Computed values

mTASK gives a neutral Va(Ga) center (site 1 of 8) in Ga8Se3S5 (space group No. 1) (periodic cell with 32 atoms) a calculated largest energy gap near the Fermi level of 1.722 eV and a calculated electronic gap between occupied and empty levels of 0.000 eV.
revTPSS predicts that Sn2S3Se (space group No. 156) has a calculated largest energy gap near the Fermi level of 0.804 eV and a calculated electronic gap between occupied and empty levels of 0.804 eV.
hybrid DFT (HSE06) predicts that a Si(Ga) center (site 1 of 2) in In5Ga2P7 (space group No. 160) (on 1 of 6 sublattice sites) has a calculated largest energy gap near the Fermi level of 0.552 eV and a calculated electronic gap between occupied and empty levels of 0.000 eV.
r2SCANh gives a neutral Zn(i) center in Cd2Sn3ZnO6 (space group No. 8) (periodic cell with 24 atoms) a calculated largest energy gap near the Fermi level of 1.586 eV and a calculated electronic gap between occupied and empty levels of 1.586 eV.
optB86b-vdW gives Ta substituting for Zr in SrZrTeO6 (space group P312) (1 in 6) (remark: doubtful: the moment doesn't fit the electron count, so bands are partly filled on this k-mesh) a calculated largest energy gap near the Fermi level of 2.489 eV and a calculated electronic gap between occupied and empty levels of 0.000 eV.
hybrid DFT (HSE06) predicts that Se substituting for O in double perovskite Sr2AlTaO6 (space group Fm-3m) (1 in 24) has a calculated largest energy gap near the Fermi level of 4.620 eV and a calculated electronic gap between occupied and empty levels of 4.620 eV.
r2SCAN50 predicts that Cu3N (space group Pm-3m) has a calculated largest energy gap near the Fermi level of 3.405 eV and a calculated electronic gap between occupied and empty levels of 3.405 eV. In experiments on it, the band gap is 1.75 eV.
mBJ gives an Al(Si) center in zircon-type HfSiO4 (doped with 25% aluminum) a calculated largest energy gap near the Fermi level of 6.536 eV and a calculated electronic gap between occupied and empty levels of 0.138 eV. Measurements on undoped HfSiO4 (amorphous) find a band gap of 6.0 eV.
hybrid DFT (HSE06) gives Ag substituting for W (5-fold site) in La2W2O9 (space group P-1) (1 in 4) a calculated largest energy gap near the Fermi level of 2.099 eV, a calculated electronic gap between occupied and empty levels of 2.099 eV, a net spin magnetization integrated over the cell of 1 Bohr magnetons and a maximum site-projected spin moment of 0.809 Bohr magnetons.
hybrid DFT (HSE06) predicts that a Ge(C) center (2-fold site) in CsC2N5 (space group No. 15) (on 1 of 8 sublattice sites) has a calculated largest energy gap near the Fermi level of 4.844 eV and a calculated electronic gap between occupied and empty levels of 4.844 eV.
DFT (r2SCAN) predicts that Hf substituting for Ba in Ba2LaTaO6 (space group R-3) (1 in 8) has a calculated largest energy gap near the Fermi level of 3.564 eV and a calculated electronic gap between occupied and empty levels of 0.582 eV.
r2SCAN+rVV10 gives vanadium at the germanium position (site 2 of 2) in SnGe3O8 (space group No. 12) (on 1 of 9 sublattice sites) a calculated largest energy gap near the Fermi level of 1.178 eV and a calculated electronic gap between occupied and empty levels of 1.178 eV.
hybrid DFT (HSE06) gives Na substituting for Ca in CaO2 (space group C2/c) (1 in 18) a calculated largest energy gap near the Fermi level of 4.735 eV, a calculated electronic gap between occupied and empty levels of 0.265 eV, a net spin magnetization integrated over the cell of 1 Bohr magnetons and a maximum site-projected spin moment of 0.157 Bohr magnetons.
MS1 gives Li2NiO3 (space group C2/m) a calculated largest energy gap near the Fermi level of 1.831 eV and a calculated electronic gap between occupied and empty levels of 1.831 eV.
DFT (LDA) gives a Si(Al) center (site 1 of 3) in Al7NAs6 (space group No. 146) (on 1 of 21 sublattice sites) a calculated largest energy gap near the Fermi level of 1.199 eV and a calculated electronic gap between occupied and empty levels of 0.000 eV.
hybrid DFT (HSE06) gives an I(At) center in GeBrAt (space group No. 156) (on 1 of 9 sublattice sites) a calculated largest energy gap near the Fermi level of 2.427 eV and a calculated electronic gap between occupied and empty levels of 2.427 eV.
hybrid DFT (HSE06) predicts that C substituting for O (site 8 of 8) in BiTaO4 (space group P-1) (1 in 16) has a calculated largest energy gap near the Fermi level of 1.969 eV, a calculated electronic gap between occupied and empty levels of 1.969 eV, a net spin magnetization integrated over the cell of 2 Bohr magnetons and a maximum site-projected spin moment of 1.186 Bohr magnetons. As measured, undoped BiTaO4 (P-1) has a band gap of 3.06 eV (powder, UV-vis diffuse reflectance).
r2SCAN+rVV10 gives rhombohedral LaAlO3 a calculated largest energy gap near the Fermi level of 4.332 eV and a calculated electronic gap between occupied and empty levels of 4.332 eV. Experimentally, it has a band gap of 5.6 eV (perovskite).
hybrid DFT (HSE06) gives a neutral Va(Ba) center in BaScAsO5 (space group No. 15) (periodic cell with 32 atoms) a calculated largest energy gap near the Fermi level of 3.038 eV, a calculated electronic gap between occupied and empty levels of 2.427 eV, a net spin magnetization integrated over the cell of 2 Bohr magnetons and a maximum site-projected spin moment of 0.817 Bohr magnetons.
SCAN+rVV10 gives a neutral Zn(Co) center in ZnCo2O4 (space group No. 227) (periodic cell with 28 atoms) a calculated largest energy gap near the Fermi level of 1.610 eV and a calculated electronic gap between occupied and empty levels of 0.000 eV. Experiment gives ZnCo2O4 (Fd-3m) a band gap of 1.3 eV (film, x-ray photoemission and absorption with optical spectroscopy).
B3PW91 gives S substituting for Se in Sb2Se2Te (space group R-3m) (1 in 14) a calculated largest energy gap near the Fermi level of 1.143 eV and a calculated electronic gap between occupied and empty levels of 1.143 eV.
hybrid DFT (HSE06) predicts that Bi substituting for Se in PbSe2 (space group Pa-3) (1 in 16) has a calculated largest energy gap near the Fermi level of 0.675 eV and a calculated electronic gap between occupied and empty levels of 0.000 eV.
SOGGA11-X predicts that a neutral Cd vacancy (site 2 of 3) in Cd5Zn3S7Te (space group Cm) (32-atom cell) has a calculated largest energy gap near the Fermi level of 1.589 eV, a net spin magnetization integrated over the cell of 2 Bohr magnetons and a maximum site-projected spin moment of 0.509 Bohr magnetons.
DD-PBE0 gives Pb substituting for Na in RbNaS (space group P4/nmm) (1 in 8) (remark: doubtful: the moment doesn't fit the electron count, so bands are partly filled on this k-mesh) a calculated largest energy gap near the Fermi level of 2.501 eV, a calculated electronic gap between occupied and empty levels of 0.000 eV, a net spin magnetization integrated over the cell of 0.750 Bohr magnetons and a maximum site-projected spin moment of 0.174 Bohr magnetons.